Crystal, Space group, System, Functional, Remark, Result, experiment
ZrNbV4Ir2, No. 6, -, r2SCAN, -, mean atomic volume 15.1 A^3/atom, -
4H-lead iodide, -, -, HSE06@PBE, -, computed Eg^dir 2.886 eV, "PbI2 (P63mc): band gap 2.39 eV (film, differential reflectance)"
IrPd3, I4/mmm, "(100) surface, 7.8 Å film", LDA, -, electronic DOS in a window of about ±0.2 eV centered on the Fermi energy 1.593 states/eV per atom, -
YScSb2, P-3m1, "(10-10) surface, 14.5 Å film", PBEsol, -, vacuum work function 4.61 eV, -
Cu3Al4, No. 160, "(11-20) face, 5.5 Å slab", r2SCAN, "doubtful: the cells may differ in a second way, such as a distortion that only some of them made, so their differences needn't come from the stated change", surface energy σ 1.15 J m⁻², -
IrCoGe4, No. 123, "(101) face, 10.0 Å slab", PBEsol, -, computed bandgap energy 0.00 eV, -
CrTi2TaN4, No. 10, -, r2SCAN, -, mean atomic volume 9.7 A^3/atom, -
ScTiPd2, P4/mmm, "neutral Sc-on-Pd antisite, 32-atom cell, from the pure elements", r2SCAN, -, defect formation enthalpy ΔHf 2.10 eV, -